Calculated properties

With r2SCAN meta-GGA, we obtain for tetragonal AgGe (I4/mmm) a net magnetic moment of 0.0 μB per atom.
Calculations on antifluorite K$_{2}$Te (plane: (0 0 1), along: 1 0 0) with r2SCAN meta-GGA yield an ideal shear strength of the (001) planes along a of 2.14 GPa and a shear strain at the peak stress of 35 %.
Calculations on ThB2C2 (P4/mbm) with r2SCAN meta-GGA yield a shear modulus of 145 GPa and a Young's modulus of 352 GPa.
Calculations on the (10-17) surface of Pb2SeS (R-3m) with r2SCAN+rVV10 yield a surface energy of 0.5 J/m².
Calculations on hexagonal Na$_{2}$O$_{2}$ (P$\bar{6}$2m) with AFQMC on cohesion (with the RPA's size correction) yield a cohesive energy by AFQMC of 3.16 eV per atom and a share of the cohesive energy that comes from correlation of 52.5 %.
Calculations on La6CoIn2 (P-62m) (double counting: fixed, bands: r2scan, kelvin: 600) with r2SCAN+DMFT at 600 K with a fixed double counting, paramagnetic yield a paramagnet's gap by DMFT of 0.0 eV.
Calculations on K2NaAs (P63/mmc) with r2SCAN meta-GGA yield a density of 2.27 g/cm³, an energy above competing phases of -22 meV/atom and a cohesive energy of 1.93 eV/atom.
Calculations on cubic Ni$_{2}$Zn$_{3}$Si (Fd$\bar{3}$m) with r2SCAN meta-GGA yield a formation energy of -0.3 eV per atom.
Calculations on tetragonal AgGaSnSe$_{4}$ (I$\bar{4}$) with r2SCAN meta-GGA yield a volume of 27 Å³ per atom.
With r2SCAN+rVV10, we obtain for KCdGeAs2 (#2) a net magnetic moment of 0.0 μB per atom.
Calculations on tetragonal MgMn$_{2}$O$_{4}$ with PBEsol+DMFT at 600 K yield a mean lasting moment of the Mn atoms by DMFT of 3.89 μB.
With r2SCAN meta-GGA, we obtain for monoclinic PuSb$_{3}$ (C2/m) a largest atomic moment of 5.16 μB, a magnetisation of 0.00 T, a size of the spin polarisation at Fermi level of 0.00 % and a lead of parallel spins over the best other order of -47 meV per magnetic atom.
With r2SCAN meta-GGA, we obtain for orthorhombic ZrNb$_{2}$C$_{2}$ (Immm) a formation energy of -0.7 eV per atom.
Calculations on LaNiGa (Pnma) with r2SCAN meta-GGA yield a net magnetic moment of 0.0 μB per atom.
With r2SCAN meta-GGA, we obtain for the (110) surface of monoclinic Hf$_{2}$ZrO (Cc) a surface energy of 2.1 J/m².
With AFQMC on cohesion (with the RPA's size correction), we obtain for rhombohedral Ag$_{3}$MoO$_{3}$F$_{3}$ (R3) a cohesive energy by AFQMC of 4.08 eV per atom and a share of the cohesive energy that comes from correlation of 52.2 %.
Calculations on the (10-10) surface of Zn3Al2S6 (R3) with r2SCAN meta-GGA yield a surface energy of 0.7 J/m².
Calculations on the (101) surface of orthorhombic MgNiGe (Pnma) (no spin) with r2SCAN meta-GGA yield a surface energy of 1.1 J/m².
Calculations on monoclinic Mn$_{2}$Sb$_{2}$O$_{7}$ (C2/m) with r2SCAN+U yield a shear modulus of 30 GPa and a Young's modulus of 81 GPa.
Calculations on orthorhombic SnVO$_{4}$ (Cmmm) with G0W0@HSE06 yield a least direct gap within one spin by G0W0 from HSE06 of 2.93 eV, a splitting of the conduction edge between the spins by G0W0 from HSE06 of 0.57 eV, a band gap by G0W0 from HSE06 of 2.83 eV and a splitting of the valence edge between the spins by G0W0 from HSE06 of 0.81 eV.
With r2SCAN+U, we obtain for monoclinic LiFeBO$_{3}$ (C2/c) a net magnetic moment of 0.0 μB per atom.
In the lab, LaBO3 (Pnma) shows a volume of 12.39 Å³/atom (296 K, diffraction). With r2SCAN meta-GGA, we obtain for aragonite-type LaBO$_{3}$ a volume of 12 Å³ per atom.
With r2SCAN meta-GGA, we obtain for hexagonal YZnAl (P6$_{3}$/mmc) a net magnetic moment of 0.0 μB per atom.
With r2SCAN meta-GGA, we obtain for the (11$\bar{2}$2) surface of hexagonal LaNi$_{4}$Ga (P$\bar{6}$m2) (no spin) a work function of 3.8 eV.
Calculations on Mg2SeS (P-4m2) with diffusion Monte Carlo on cohesion (with LDA's fixed nodes) yield a cohesive energy by diffusion Monte Carlo of 3.72 eV per atom.
With derived from r2SCAN and from the RPA on formation and cohesion (on r2SCAN's orbitals), we obtain for monoclinic MgPdAu$_{4}$ (C2/m) a disagreement between the RPA's formation energy and the functional's of 0.01 eV per atom.
Calculations on triclinic Mo$_{13}$O$_{33}$ (P1) with r2SCAN+U yield a volume of 13 Å³ per atom.
With r2SCAN+rVV10, we obtain for ThNiIn (P-62m) a net magnetic moment of 0.0 μB per atom.
With r2SCAN meta-GGA, we obtain for orthorhombic Ti$_{6}$MoCo$_{5}$ (Immm) a formation energy of -0.3 eV per atom.
Calculations on ZnAlSbTe (Pmn21) with r2SCAN meta-GGA yield a density of 4.89 g/cm³, an energy above competing phases of 9 meV/atom and a cohesive energy of 2.88 eV/atom.
Calculations on tetragonal Ag$_{2}$CdGeTe$_{4}$ (I$\bar{4}$) with r2SCAN meta-GGA yield a density of 5.86 g/cm³, an energy above competing phases of -6 meV/atom and a cohesive energy of 2.68 eV/atom.
Calculations on orthorhombic Li$_{4}$CdO$_{3}$ (Imm2) with r2SCAN meta-GGA yield a net magnetic moment of 0.0 μB per atom.